Computed values

Ca4P2O (I4/mmm) by PW91 -> hole mass (harmonic mean over directions) 0.523 m_e
WS2 (P6_3/mmc, hexagonal) by PBE+D3(BJ) -> hole mass (harmonic mean over directions) 0.632 m_e, highest zone-centre vibration of the computed cell 438.1 cm⁻¹; vs experimental value: WS2 (single layer, P63/mmc): hole mass 0.39 m_e (monolayer, film, 300 K, parabolic fit of ARPES bands)
GaAlAsP (Pmm2), 1 + 1 superlattice by GGA-PBE -> hole mass (harmonic mean over directions) 0.217 m_e
Ge2N2O (Cmc21) by LDA -> hole mass (harmonic mean over directions) 1.627 m_e
Al3Ga3P4As2 (Cm, monoclinic), 1 + 1 superlattice by PBEsol+D3(BJ) -> hole mass (harmonic mean over directions) 0.235 m_e
Fe2TeSeS2 (Pm, monoclinic), 1 + 1 superlattice by GGA-PBEsol (remark: doubtful: the gap is so narrow that the bands may be inverted) -> hole mass (harmonic mean over directions) 0.679 m_e
KLiTaNbO6 (R3, rhombohedral), 1 + 1 superlattice by r2SCAN+D3(BJ)-ATM (remark: doubtful) -> hole mass (harmonic mean over directions) 2.652 m_e
Cs2IBr (Pmmm), 3 + 3 superlattice by PBE+D3(BJ) -> hole mass (harmonic mean over directions) 0.996 m_e